Calculated properties

crystal & symmetry & case & method & remark & volume [Å³/atom] & observed \\
\hline
PdSe2 & Pa-3 & at 4 GPa & r2SCAN & - & 19.4 & PdSe2 (Pbca) at ambient pressure: volume 21.20 Å³/atom (diffraction) \\
orthorhombic SSbSc$_2$ & Pmmn, #59 & - & HSEsol & - & 21.1 & - \\
B20 CoSi & P213 & +1.5% biaxial strain in the (110) plane & r2SCAN & - & 10.7 & - \\
orthorhombic Au & Cmcm, #63 & - & HSE06 & doubtful & 17.6 & Au (Fm-3m): volume 16.96 Å³/atom (diffraction) \\
orthorhombic Ga$_2$In$_2$LuN$_5$ & Immm, #71 & - & r2SCAN & - & 11.6 & - \\
rhombohedral As$_4$Te$_3$ & R$\bar{3}$m, #166 & under biaxial strain of -0.8% in the (0001) plane & r2SCAN & - & 26.6 & - \\
tetragonal C$_2$WZr$_2$ & P4/mbm, #127 & - & PET-MAD-S 1.6 (machine-learned potential) & - & 13.1 & - \\
B4SbAs3 & P-43m & - & B1WC & - & 14.5 & - \\
tetragonal ordered Mg$_{0.25}$Cd$_{0.5}$Zn$_{0.25}$Se & P$\bar{4}$2m, #111 & - & r2SCAN & - & 26.5 & - \\
RaSr2Hg6As6 & P-31m & - & MS0 & - & 26.9 & - \\
L12 FePd3 & Pm-3m & -0.8% uniaxial strain along [110] & LDA & - & 13.5 & - \\
triclinic C$_{18}$H$_{12}$N$_4$ & P$\bar{1}$, #2 & under biaxial strain of -1.5% in the (001) plane & rVV10 & - & 10.4 & unstrained C18H12N4 (P-1): volume 11.19 Å³/atom (295 K, diffraction) \\
tetragonal Al$_2$FeRh$_3$ & P4/mmm, #123 & - & LDA & - & 12.8 & - \\
monoclinic Al$_7$NiPt$_4$Rh$_2$ & C2/m, #12 & - & PBEsol & - & 13.7 & - \\
Ga5N3P2 & R3m & -1.5% biaxial strain in the (0001) plane & PBEsol & - & 14.2 & - \\
monoclinic ordered LiSrAs$_{0.75}$P$_{0.25}$ & Pm, #6 & under 3 GPa & BEEF-vdW & - & 21.6 & - \\
Sc4AsTeSeS & Imma & Imma order with 100% unlike pairs & MACE-MPA-0 (machine-learned potential) & - & 20.9 & - \\
trigonal ordered In$_{0.5}$Ga$_{0.5}$Bi & P3m1, #156 & - & SCAN & - & 34.9 & - \\
LaMnO3 & P4/mbm & - & r2SCAN & - & 11.9 & LaMnO3 (Pnma): volume 12.24 Å³/atom (diffraction) \\
cubic Ca$_3$OZn & Pm$\bar{3}$m, #221 & under biaxial strain of +1% in the (110) plane & AM05 & - & 22.0 & - \\
orthorhombic CoIrLa & Imma, #74 & - & LDA & - & 16.6 & - \\
orthorhombic AlIn$_4$Mg$_2$Sn$_4$Zn & I222, #23 & under biaxial strain of -1.5% in the (010) plane & PET-MAD-S 1.6 (machine-learned potential) & - & 24.4 & - \\
rhombohedral AgGa$_2$InSc$_4$ & R$\bar{3}$m, #166 & - & PET-OMat-S (machine-learned potential) & - & 20.3 & - \\
trigonal Hf$_2$NbSe$_3$Te$_3$ & P3m1, #156 & - & rev-vdW-DF2 & - & 26.0 & - \\
MgCdZn4O6 & P3 & -3% biaxial strain in the (0001) plane & HSE06 & - & 12.2 & - \\
tetragonal Si$_2$W$_3$ & P4/mbm, #127 & - & r²SCAN+SOC & - & 14.3 & - \\
orthorhombic ordered Cs$_{1.5}$Rb$_{0.5}$IrClBr$_5$ & Pmm2, #25 & - & r2SCAN & - & 33.2 & - \\
Pt3Au5 & Cmmm & - & r2SCAN & - & 16.7 & - \\
monoclinic AlGaNi$_2$Sn & Cm, #8 & - & SevenNet-l3i5 (machine-learned potential) & - & 15.4 & - \\
orthorhombic CoIr$_2$Nb & Amm2, #38 & - & r2SCAN & - & 14.0 & - \\
hexagonal BaPPd & P6$_3$/mmc, #194 & - & MACE-MPA-0 (machine-learned potential) & - & 24.5 & - \\
hcp Cd & P6$_3$/mmc, #194 & under 3 GPa & optB88-vdW & doubtful: the k-mesh, or the interpolation on it, may be too coarse & 21.0 & Cd (P63/mmc) at ambient pressure: volume 21.59 Å³/atom (diffraction) \\